Simulation summary

Cs2S (space group Fm-3m, #225); RPA@r²SCAN; formation energy from the elements -1.30 eV atom⁻¹ [measured: Cs2S (Pnma): formation enthalpy -360 kJ/mol (298 K)]
Cu3Mg2S4Te (space group R3m, #160), +3% uniaxial strain along [0001], other dimensions held; GGA-PBEsol (remark: without LO-TO splitting); maximum zone-center phonon frequency (no LO-TO splitting) 389 1/cm
rhombohedral FeLaO3 (space group R-3c, #167), -2% uniaxial strain along [0001]; LDA; net magnetic moment μ 0.78 Bohr magnetons per atom [measured: unstrained FeLaO3 (orthorhombic perovskite, Pnma): saturation moment per atom 0.0088 μB (single crystal, in a saturating field, weak ferromagnetic moment of canted antiferromagnet, bulk)]
AuCu3-type Sn3La; HISS; cell volume per atom 27.4 A^3/atom [measured: volume 27.34 Å³/atom (diffraction)]
CdNiCo2N (space group P4/mmm, #123); r²SCAN; crystallographic density Dx 8.949 g/cm^3; ⟨dNN⟩ 2.070 Å; unit-cell edge length a 3.815 Å; unit cell dimension c 3.862 Å; average distance from the Cd site to its 12 nearest neighbors 2.709 Å
IrPdGe2 (space group Pmc21, #26); r²SCAN+rVV10; formation energy from the elements -0.42 eV atom⁻¹
CuAl (space group Cmme), on the lattice of AgAl; WC (remark: doubtful); density of states N(E) averaged over approximately EF ± 0.2 eV 0.348 states/eV per atom
Nb2Ta3TiC6 (space group P3m1, #156); optB88-vdW; density of states N(E) averaged over approximately EF ± 0.4 eV 0.331 states/eV per atom
PCl3 (space group P-1, #2); r²SCAN-L (remark: doubtful); hole conductivity effective mass (directional harmonic mean) 2.013 m0
ordered Mg0.75Zn0.25Se0.5Te0.5 (space group R3m, #160); PET-OMat-S (machine-learned potential); bulk modulus K 40 GPa
B2NP (space group Pmc21, #26), +2.4% biaxial strain in the (001) plane; HSE; theoretical band gap 1.88 eV
SnHgAg2Se2S2 (space group C2, #5); r²SCAN; largest normal-mode wavenumber at the simulation cell's Brillouin-zone center 324.5 1/cm; formation energy referenced to the I-42m phases of Ag2HgSnS4 and Ag2HgSnSe4 0.062 meV per atom